{"compound": "MgTa2O6", "space_group": "Pmn21", "system": "(010) surface, 11.0 Å film", "method": "HSE06@PBE", "calculated direct band gap [eV]": 5.452, "measured": "MgTa2O6 (P42/mnm): optical gap 4.28 eV (at an unstated temperature, from the absorption edge in transmission, on a single crystal)"}
{"compound": "MnFePdNi", "space_group": "#99", "method": "SevenNet-0 (machine-learned potential)", "bulk modulus B [GPa]": 92}
{"compound": "GaAlSbAs(11-20) slab", "space_group": "#160", "system": "8.3 Å film", "method": "PET-OMat-S (machine-learned potential)", "E_surf [J m⁻²]": 0.51}
{"compound": "TiSn2Se6", "space_group": "#148", "system": "neutral point defect Li_i, 36-atom cell, from the pure elements", "method": "DFT-LDA", "remark": "doubtful: it includes the strain energy of another functional's geometry", "ΔE_f [eV]": -2.39}
{"compound": "Cu2Al3", "space_group": "Immm", "method": "DFT (PBEsol)", "density of electronic states g(E) within roughly 0.2 eV on either side of the Fermi level [states/eV per atom]": 0.350}
{"compound": "BiSbSTe2", "space_group": "#12", "system": "sheet, 2 layers", "method": "PBE+D3", "calculated direct band gap [eV]": 0.651}
{"compound": "Mn3Fe3SbP2", "space_group": "#174", "method": "MACE-MPA-0 (machine-learned potential)", "heat of formation [eV/atom]": -0.31}
{"compound": "ZrTi5N6(100) slab", "space_group": "#12", "system": "19.5 Å film", "method": "PET-OMat-S (machine-learned potential)", "E_surf [J m⁻²]": 1.36}
{"compound": "PdNi2", "space_group": "P-3m1", "system": "neutral Pd vacancy, 27-atom cell, Ni-rich", "method": "DFT (PBEsol)", "ΔE_f [eV]": 1.61}
{"compound": "HfSn2S3Se3", "system": "sheet", "method": "DFT (PBEsol)", "remark": "doubtful", "ionisation energy [eV]": 6.09}
{"compound": "PdSeS", "space_group": "#29", "system": "neutral point defect Pd_i, 24-atom cell", "method": "DFT (PBE)", "remark": "doubtful: it relaxed to a cell whose proportions differ from the given one's by over 8%", "calculated width of the largest electronic gap close to E_F [eV]": 0.277, "calculated gap between the highest occupied and lowest unoccupied levels [eV]": 0.277, "measured": "undoped PdSeS (alloy, Pbca): band gap 0.65 eV"}
{"compound": "Zr2Si2SO7", "space_group": "#8", "method": "DFT (r2SCAN)", "volume [Å³ per atom]": 12.4}
{"compound": "SrCl2", "space_group": "Pnnm", "system": "Br substituting for Cl, 1 in 16", "method": "DFT (PBEsol)", "energy of substitution [eV]": 0.40}
{"compound": "In3Sn", "space_group": "#139", "method": "DFT (r2SCAN)", "remark": "doubtful", "density of electronic states g(E) within roughly 0.4 eV on either side of the Fermi level [states/eV per atom]": 0.441}
{"compound": "TaIrSi2(110) slab", "space_group": "#31", "system": "10.0 Å film", "method": "revPBE", "work function φ [eV]": 4.54}
{"compound": "TiSi4C5", "space_group": "#160", "system": "neutral point defect V_C (site 3 of 5), 40-atom cell, from the pure elements", "method": "MACE-MPA-0 (machine-learned potential)", "ΔE_f [eV]": 1.78}
{"compound": "Ti4GeSi7", "space_group": "C2", "method": "DFT (PBEsol)", "density of electronic states g(E) within roughly 0.4 eV on either side of the Fermi level [states/eV per atom]": 0.368}
{"compound": "CrCS(100) slab", "space_group": "#31", "system": "5.8 Å film", "method": "DFT (PBEsol)", "remark": "doubtful: the cells may differ in a second way, such as a distortion that only some of them made, so their differences needn't come from the stated change", "net spin moment [Bohr magnetons per atom]": 0.33}
{"compound": "Rh2Cu3Al5(010) slab", "space_group": "#8", "system": "8.2 Å film", "method": "DFT (PBE)", "E_surf [J m⁻²]": 1.50}
{"compound": "RbAuI3", "space_group": "#12", "method": "revTPSS", "harmonic mean of the directional hole effective masses [m₀]": 0.429}
{"compound": "MnWO4(001) slab", "space_group": "#13", "system": "10.0 Å film", "method": "SCAN", "ionisation energy [eV]": 5.75}
{"compound": "Co2Cu2Al", "space_group": "#139", "method": "PET-OMat-S (machine-learned potential)", "remark": "without LO-TO splitting", "highest optical phonon frequency at Γ [1/cm]": 319}
{"compound": "PbSe", "space_group": "#63", "method": "rev-vdW-DF2", "lattice parameter a [Å]": 4.280, "b [Å]": 11.99, "c [Å]": 4.474, "crystallographic density D_x [g/cm3]": 8.277, "mean nearest-neighbour distance [Å]": 2.847, "average layer spacing d_avg [Å]": 5.997, "measured": "PbSe (Fm-3m): density 8.1 g/cm³ (300 K)"}
{"compound": "TiCrN2(110) slab", "space_group": "#123", "system": "4.2 Å film", "method": "DFT (r2SCAN)", "work function φ [eV]": 3.29}
{"compound": "ordered In0.5Al0.5N(010) slab", "space_group": "#26", "system": "5.8 Å film", "method": "DFT-LDA", "remark": "doubtful: it includes the strain energy of another functional's geometry", "E_surf [J m⁻²]": 1.59}
{"compound": "Hf2ZrS2Se4", "space_group": "#8", "method": "SevenNet-0+D3(BJ) (machine-learned potential)", "heat of formation [eV/atom]": -1.46}
{"compound": "Sc5In2N7", "space_group": "#71", "system": "point defect Hg_In, 1 in 4", "method": "DFT (PBEsol)", "remark": "doubtful", "net spin magnetization integrated over the cell [μB]": 0.495, "largest atomic spin magnetic moment [μB]": 0.053}
{"compound": "beta-NiAl(110) slab", "system": "8.1 Å film", "method": "DFT (PBEsol)", "mean nearest-neighbour distance [Å]": 2.431, "height difference between the highest and lowest nuclei in the film [Å]": 6.221, "smallest interatomic separation [Å]": 2.386}
{"compound": "GaAlO3", "space_group": "#8", "method": "DFT (PBEsol)", "volume [Å³ per atom]": 10.0}
{"compound": "CdZn2O3(010) slab", "space_group": "#44", "system": "10.2 Å film", "method": "SevenNet-0 (machine-learned potential)", "E_surf [J m⁻²]": 0.80}
{"compound": "BiSbSeTe2", "space_group": "#160", "method": "PBE+D3(BJ)", "lattice parameter a [Å]": 4.244, "c [Å]": 29.53}
{"compound": "Ba2LaNbO6", "space_group": "#12", "system": "neutral point defect O_i, 30-atom cell", "method": "HSE06@PBE", "calculated width of the largest electronic gap close to E_F [eV]": 4.947, "calculated gap between the highest occupied and lowest unoccupied levels [eV]": 4.947}